{"formula": "GeSb2Se2Te2", "case": "2D sheet", "xc": "GGA-PBEsol", "remark": "doubtful: the k-points may have missed a band edge, or a crossing of bands", "calculated band gap [eV]": 0.64}
{"formula": "monoclinic Cr2Tb2EuO7", "sg": "C2/m, No. 12", "xc": "PBE+U", "average volume per atom [Å³/atom]": 12.5}
{"formula": "monoclinic Mo2TiWS8", "sg": "Pm, No. 6", "xc": "PBE+D3(BJ)", "formation energy [eV/atom]": -0.91}
{"formula": "monoclinic Li3Fe3Se4", "sg": "Cm, No. 8", "case": "biaxially strained by -4.5% in the (001) plane", "xc": "GGA-PBEsol", "average volume per atom [Å³/atom]": 17.1}
{"formula": "orthorhombic K2TeOF4", "sg": "Cmcm, No. 63", "case": "at 10 gigapascals", "xc": "r²SCAN", "average volume per atom [Å³/atom]": 13.9, "lab value": "K2TeOF4 (Cmcm) at ambient pressure: volume 17.95 Å³/atom (diffraction)"}
{"formula": "hexagonal Ru3LiSi2", "sg": "P6/mmm, No. 191", "xc": "PET-OMat-S (machine-learned potential)", "lowest q = 0 optical phonon frequency ν_opt (minus sign if imaginary) [1/cm]": -113.1}
{"formula": "Li3La", "sg": "P4/mmm", "xc": "r²SCAN", "remark": "doubtful", "mean nearest-neighbour distance [angstrom]": 3.213, "a-axis lattice constant [angstrom]": 4.544, "shortest La nearest-neighbor distance [angstrom]": 3.213}
{"formula": "monoclinic NbGaLu4O10", "sg": "Cc, No. 9", "xc": "SevenNet-0+D3(BJ) (machine-learned potential)", "lowest q = 0 optical phonon frequency ν_opt (minus sign if imaginary) [1/cm]": 48.13}
{"formula": "trigonal PbSi3C2Ge2", "sg": "P3m1, No. 156", "xc": "GFN1-xTB (tight binding)", "average volume per atom [Å³/atom]": 18.4}
{"formula": "cubic AuCa2N", "sg": "Fm-3m, No. 225", "case": "at 5 gigapascals", "xc": "AM05", "remark": "doubtful: the gap is so narrow that the bands may be inverted", "CBM effective mass [mₑ]": 0.13}
{"formula": "cubic Al4SbAs3", "sg": "P-43m, No. 215", "xc": "GGA-PBEsol", "elastic tensor component C44 [GPa]": 46.37}
{"formula": "orthorhombic Zn9Cd", "sg": "Amm2, No. 38", "case": "at 2.5 gigapascals", "xc": "r²SCAN", "a-axis lattice constant [angstrom]": 4.415, "b lattice parameter [angstrom]": 2.751, "c [angstrom]": 23.98, "mass density [g cm⁻³]": 7.992, "mean nearest-neighbour distance [angstrom]": 2.685, "shortest Cd–X distance (X in the first shell) [angstrom]": 2.751}
{"formula": "orthorhombic SbB3N4", "sg": "Imm2, No. 44", "xc": "r²SCAN+rVV10", "remark": "doubtful: it includes the strain energy of another functional's geometry", "formation energy [eV/atom]": -0.05}
{"formula": "rock-salt HfC", "sg": "Fm-3m", "xc": "CHGNet 0.3.0 (machine-learned potential)", "remark": "without LO-TO splitting", "maximum zone-center phonon frequency (no LO-TO splitting) [1/cm]": 147}
{"formula": "AlB2N3", "sg": "Amm2", "xc": "HSE06@PBE", "calculated direct band gap [eV]": 4.034}
{"formula": "body-centered cubic Mo", "xc": "GGA-PBEsol", "DOS within ~0.2 eV of EF [states/eV per atom]": 0.624, "Hill-averaged shear modulus GH [GPa]": 125.0, "E_VRH [GPa]": 326.4, "elastic tensor component C11 [GPa]": 491.7, "elastic tensor component C12 [GPa]": 172.6, "elastic tensor component C44 [GPa]": 106.2, "lab value": "shear modulus 123 GPa (treated as isotropic solid), Young's modulus 330 GPa (bcc), C11 463.7 GPa (single crystal, 273 K), C12 176 GPa (bcc, single crystal, 298 K), C44 110 GPa (single crystal, 293 K, ultrasonic)"}
{"formula": "tetragonal Al2InNSb2", "sg": "I-4m2, No. 119", "xc": "LDA", "average volume per atom [Å³/atom]": 21.7}
{"formula": "rhombohedral CoIr", "sg": "R-3m, No. 166", "case": "biaxially strained by -2.4% in the (11-20) plane", "xc": "GGA-PBEsol", "DOS within ~0.4 eV of EF [states/eV per atom]": 1.265, "maximum atom-resolved spin moment [μB]": 1.332, "strain energy per atom [meV/atom]": 29.96, "mean in-plane stress σ∥ (positive = tensile) [GPa]": -16.60}
{"formula": "cubic GaCd3C", "sg": "Pm-3m, No. 221", "xc": "GGA-PBEsol", "DOS within ~0.2 eV of EF [states/eV per atom]": 0.375}
{"formula": "cubic K2GeBr6", "sg": "Fm-3m, No. 225", "xc": "PET-OMat-S (machine-learned potential)", "lowest q = 0 optical phonon frequency ν_opt (minus sign if imaginary) [1/cm]": -28.41}
{"formula": "Na2HgI4", "sg": "I-4", "xc": "r²SCAN", "calculated band gap [eV]": 2.65}
{"formula": "Cr3Se4", "case": "2D sheet", "xc": "LDA", "DOS within ~0.2 eV of EF [states/eV per atom]": 0.476, "spin polarisation of the electronic states near the Fermi level [%]": 86.00, "maximum atom-resolved spin moment [μB]": 3.837}
{"formula": "hexagonal Zr2SrBaSe6", "sg": "P-6m2, No. 187", "case": "lattice parameters set to BaSrZr2S6 values", "xc": "SCAN", "calculated band gap [eV]": 0.00}
{"formula": "Li2HgI4", "sg": "I-4", "xc": "PBE0@PBE", "calculated band gap [eV]": 3.77}
{"formula": "orthorhombic CoOs2La2", "sg": "Cmce, No. 64", "xc": "GGA-PBE", "maximum atom-resolved spin moment [μB]": 1.020}
{"formula": "cubic AlCo2Cr", "sg": "Fm-3m, No. 225", "case": "(111) in-plane biaxial strain of +1.5%, no out-of-plane cell relaxation", "xc": "MACE-MPA-0 (machine-learned potential)", "strain energy per atom [meV/atom]": 6.641, "mean in-plane stress σ∥ (positive = tensile) [GPa]": 5.876}
{"formula": "Ti2La2O7 pyrochlore", "case": "biaxially strained by +2% in the (001) plane", "xc": "r²SCAN", "calculated direct band gap [eV]": 3.071, "lab value": "unstrained Ti2La2O7 (P21): optical gap 4.0 eV"}
{"formula": "monoclinic Mo4S7Se", "sg": "Cm, No. 8", "xc": "GGA-PBE", "remark": "doubtful", "CBM effective mass [mₑ]": 0.57}
{"formula": "K2BaMgP2O8", "sg": "P-3m1", "xc": "GGA-PBEsol", "remark": "without LO-TO splitting", "maximum zone-center phonon frequency (no LO-TO splitting) [1/cm]": 1089}
{"formula": "orthorhombic Ru2NbTi", "sg": "Pmma, No. 51", "case": "biaxially strained by +2% in the (001) plane", "xc": "SCAN", "DOS within ~0.2 eV of EF [states/eV per atom]": 0.666}
{"formula": "rhombohedral Zn2SeTe", "sg": "R3m, No. 160", "xc": "r²SCAN", "average volume per atom [Å³/atom]": 25.6}
{"formula": "cubic ZnTe", "xc": "LDA", "bulk modulus [GPa]": 55, "lab value": "bulk modulus 51 GPa (zincblende)"}